Q: What does r2SCAN+SOC give for a barium zinc oxide(100) slab (space group Pnma, no. 62) (11.9 Å film)?
A: The ionization potential is 3.1 eV.

Q: What does MACE-MPA-0 (machine-learned potential) give for Ga$_{2}$AlN$_{2}$As (space group Imm2, no. 44) (remark: doubtful: it relaxed to a cell whose proportions differ from the given one's by over 8%)?
A: The elastic Debye temperature is 397.9 K.

Q: What does DFT-HSE06 give for a Li_i⁰ center in Cs3MnH5 (space group I4/mcm, No. 140) (36-atom cell, from the pure elements) (remark: doubtful: it includes the strain energy of another functional's geometry)?
A: The formation energy is 0.9 eV.

Task: estimate the DFT-r2SCAN result for a Zr$_{5}$Ru$_{4}$Ni(110) slab (space group P4/mmm, no. 123) (6.8 Å film).
Answer: density of states within about 0.2 eV of the Fermi level 0.708 states/eV per atom

Q: What does DFT-r2SCAN give for Ru substituting for Fe in TaFe4Rh (space group F-43m) (1 in 16) (remark: doubtful: it includes the strain energy of another functional's geometry)?
A: The substitution energy is 0.2 eV.

Task: estimate the DFT-PBEsol result for the neutral point defect V$_{\mathrm{S}}$ (site 3 of 4) in Y$_{2}$MnS$_{4}$ (space group Cmc2$_{1}$, no. 36) (28-atom cell) (remark: not the ground state).
Answer: density of states within about 0.4 eV of the Fermi level 0.142 states/eV per atom, spin polarisation near the Fermi level -67.75 %, net spin moment of the cell 18 μB and largest spin moment on one atom 4.183 μB

Q: What does HSE06+D3(BJ) give for a two-dimensional crystal of W$_{2}$Mo$_{3}$S$_{10}$ (space group Cm, no. 8) (2 layers)?
A: The calculated band gap is 1.7 eV.
Measurements on Mo0.6W0.4S2 (alloy, P63/mmc) find an optical gap of 1.83 eV (film, 5.2 nm, A exciton peak in optical transmission).

Task: estimate the DFT-HSE06 result for a CaMgGe(001) slab (space group Pnma, no. 62) (4.1 Å film).
Answer: ionization potential 2.8 eV

Task: estimate the DFT-r2SCAN result for a NbPd(101) slab (space group P4/mmm, no. 123) (11.5 Å film).
Answer: surface energy 2.1 J/m²

Task: estimate the r2SCANh result for Re substituting for Ru in NaLa2RuO6 (space group P21/c) (1 in 4) (remark: not the ground state; doubtful).
Answer: calculated widest gap near the Fermi level 0.843 eV

Task: estimate the DFT-HSE06 result for the point defect S$_{\mathrm{O}}$ in Ba$_{2}$MgMoO$_{6}$ (space group Fm$\bar{3}$m, no. 225) (1 in 24) (remark: doubtful: it includes the strain energy of another functional's geometry).
Answer: substitution energy 4.0 eV

Q: What does DFT-r2SCAN give for the point defect Sb$_{\mathrm{Mg}}$ in Rb$_{3}$MgH$_{5}$ (space group I4/mcm, no. 140) (1 in 4)?
A: The net spin moment of the cell is 1 μB and the largest spin moment on one atom is 0.242 μB.

Task: estimate the DFT-PBEsol result for CrFe5Al4 (space group P4/mmm).
Answer: formation energy -0.3 eV per atom

Q: What does DFT-PBEsol give for a Cd$_{3}$Zn$_{3}$S$_{4}$Se$_{2}$(100) slab (space group C2, no. 5) (18.1 Å film)?
A: The calculated band gap is 1.5 eV.

Q: What does rev-vdW-DF2 give for NiC2N2S2 (space group C2/m)?
A: The formation energy is 0.1 eV per atom.
In experiments on NiC2N2S2 (C2/m), the formation enthalpy is 22.8 kcal/mol, or 0.141 eV/atom (298 K).

Q: What does DFT-HSE06 give for the point defect Ta$_{\mathrm{Ti}}$ in Ti$_{3}$Rh$_{2}$In$_{3}$ (space group P$\bar{6}$2m, no. 189) (1 in 9)?
A: The substitution energy is 1.0 eV.

Q: What does DFT-HSE06 give for Zn3S2Se (space group I-4m2)?
A: The calculated widest gap near the Fermi level is 2.943 eV and the calculated gap between filled and empty levels is 2.943 eV.

Q: What does DFT-PBEsol give for Cl substituting for Se in LiCu2TaSe4 (space group P-42m) (1 in 16)?
A: The substitution energy is 0.9 eV.

Q: What does PET-OMat-S (machine-learned potential) give for the point defect Pd$_{\mathrm{Rh}}$ in Fe$_{4}$RhNi$_{3}$ (space group Pmma, no. 51) (1 in 4)?
A: The substitution energy is 0.0 eV.

Q: What does optB88-vdW give for Zr$_{4}$RuRh (space group P4/mmm, no. 123)?
A: The density of states within about 0.2 eV of the Fermi level is 0.793 states/eV per atom.

Q: What does mBEEF give for Al substituting for Ga in TlGaF6 (space group R-3) (1 in 4)?
A: The calculated widest gap near the Fermi level is 3.550 eV and the calculated gap between filled and empty levels is 3.550 eV.

Task: estimate the DFT-r2SCAN result for the point defect Cl$_{\mathrm{B}}$ in YB (space group R$\bar{3}$m, no. 166) (1 in 14).
Answer: substitution energy 0.6 eV

Task: estimate the DFT-PBEsol result for SrPt$_{2}$GaGe (space group P4/nmm, no. 129) (remark: without LO-TO splitting).
Answer: highest zone-center phonon frequency 216 cm⁻¹

Q: What does DFT-r2SCAN give for Sn$_{3}$Sb$_{2}$As (space group I4/mmm, no. 139)?
A: The volume is 27 Å³ per atom.